{"compound": "Pt3SnS2Se6", "space_group": "P3m1, trigonal", "system": "chlorine incorporated on the selenium sublattice (Cl_Se) (site 6 of 6), 16.7% Cl doping", "method": "PBE+D3(BJ)", "remark": "doubtful", "density of states within about 0.4 eV of the Fermi level [states/eV per atom]": 0.345}
{"compound": "CoRu5NbTa", "space_group": "Immm, orthorhombic", "system": "zirconium incorporated on the niobium sublattice (Zr_Nb), 1/4 substitution", "method": "RPBE", "density of states within about 0.4 eV of the Fermi level [states/eV per atom]": 1.155}
{"compound": "Zr4Hf4C3N5", "space_group": "P1, triclinic", "system": "neutral missing hafnium atom (V_Hf) (site 4 of 4), simulation box of 32 atoms", "method": "r2SCAN+D3(BJ)", "density of states within about 0.4 eV of the Fermi level [states/eV per atom]": 0.202}
{"compound": "TiMoN2", "space_group": "P-6", "method": "DFT (PBE)", "remark": "doubtful", "density of states within about 0.4 eV of the Fermi level [states/eV per atom]": 0.235}
{"compound": "Ta2W3CN4", "space_group": "P-6m2", "system": "P substituting for C, 1 in 4", "method": "DFT (PBEsol)", "density of states within about 0.4 eV of the Fermi level [states/eV per atom]": 0.361}
{"compound": "Zr2HfN3", "space_group": "P21/m, monoclinic", "method": "r2SCAN meta-GGA", "density of states within about 0.4 eV of the Fermi level [states/eV per atom]": 0.303}
{"compound": "MoVTi2Si8", "space_group": "C222, orthorhombic", "method": "r2SCAN meta-GGA", "density of states within about 0.4 eV of the Fermi level [states/eV per atom]": 0.336, "energy of mixing from TiMoSi4 and TiVSi4 in the F222 structure [meV/atom]": 0.313}
{"compound": "MnP-type nickel monosilicide", "method": "PW91", "density of states within about 0.4 eV of the Fermi level [states/eV per atom]": 0.267}
{"compound": "Pt3NiAl4", "space_group": "R3", "system": "neutral Ni vacancy, 32-atom cell", "method": "BLYP", "remark": "doubtful", "density of states within about 0.4 eV of the Fermi level [states/eV per atom]": 0.214}
{"compound": "Zr4CN3", "space_group": "Pm-3m", "method": "PW91", "remark": "doubtful", "density of states within about 0.4 eV of the Fermi level [states/eV per atom]": 0.299}
{"compound": "manganese(II) telluride (MnTe)", "space_group": "P63/mmc, hexagonal", "expt.": "ordered moment = 4.62 μB (for Mn, at 2 K, by neutron diffraction, on a single crystal)", "method": "DFT (PBEsol)", "remark": "not the ground state", "density of states within about 0.4 eV of the Fermi level [states/eV per atom]": 0.927, "spin polarisation near the Fermi level [%]": -32.83, "largest spin moment on one atom [μB]": 3.611}
{"compound": "Rh2YGe2", "space_group": "I4/mmm, tetragonal", "system": "silicon incorporated on the germanium sublattice (Si_Ge), 10% Si doping", "method": "r2SCAN meta-GGA", "density of states within about 0.4 eV of the Fermi level [states/eV per atom]": 0.449}
{"compound": "L21 InCu2Lu", "method": "DFT (PBEsol)", "density of states within about 0.4 eV of the Fermi level [states/eV per atom]": 0.336, "Drude plasma energy (mean over directions) [eV]": 5.280, "resistivity times mean free path, ρλ (mean over directions) [10⁻¹⁶ Ω m²]": 13.16}
{"compound": "MoZrS4", "space_group": "P-6m2, hexagonal", "system": "selenium incorporated on the sulfur sublattice (Se_S) (next to 3 Mo), 1/16 substitution", "method": "GFN1-xTB (tight binding)", "remark": "doubtful: it relaxed to a cell whose proportions differ from the given one's by over 8%", "density of states within about 0.4 eV of the Fermi level [states/eV per atom]": 0.266}
{"compound": "Ta5Ge3", "space_group": "I4/mcm, tetragonal", "system": "arsenic incorporated on the germanium sublattice (As_Ge) (10-fold site), 16.7% As doping", "method": "DFT (PBEsol)", "density of states within about 0.4 eV of the Fermi level [states/eV per atom]": 0.438}
{"compound": "orthorhombic TiNiSi", "space_group": "Pnma", "method": "RPBE", "density of states within about 0.4 eV of the Fermi level [states/eV per atom]": 0.553}